orthorhombic SnPdLa in Pnma, orthorhombic | PBEsol | volume 23.6 Å³ per atom
tetragonal Bi2Cu2O2SSe in P4mm, tetragonal | r2SCAN+D3(BJ) | volume 16.4 Å³ per atom
rhombohedral InScS2 in R-3m, rhombohedral | PBEsol | volume 21.6 Å³ per atom
luberoite (Pt5Se4) | PET-MAD-S 1.6 (machine-learned potential) | volume 18.8 Å³ per atom; vs experiment: volume = 18.35 Å³/atom (diffraction)
hexagonal AlNb4C2As in P-6m2, hexagonal | r2SCAN+D3(BJ) | volume 14.3 Å³ per atom
rhombohedral Bi3GaAl2Cs3H3 in R3, rhombohedral | HSE06 | volume 30.4 Å³ per atom
orthorhombic MoZrHfGe2 in Cmmm, orthorhombic | PET-OMat-S (machine-learned potential) | volume 17.8 Å³ per atom
monoclinic Al2ScAg3O6 in C2/m, monoclinic | LDA | volume 11.4 Å³ per atom
orthorhombic zirconium titanate in Pmn21, orthorhombic | HSE06 | volume 12.9 Å³ per atom
Ir2NiGe4 in C2/m | MACE-MPA-0 (machine-learned potential) | volume 17.0 Å³ per atom
Ba5SnS6 in C2/m | HSE06 | volume 31.5 Å³ per atom
monoclinic Sn2Ni3Sb2 in Cm, monoclinic | MACE-MPA-0 (machine-learned potential) | volume 18.6 Å³ per atom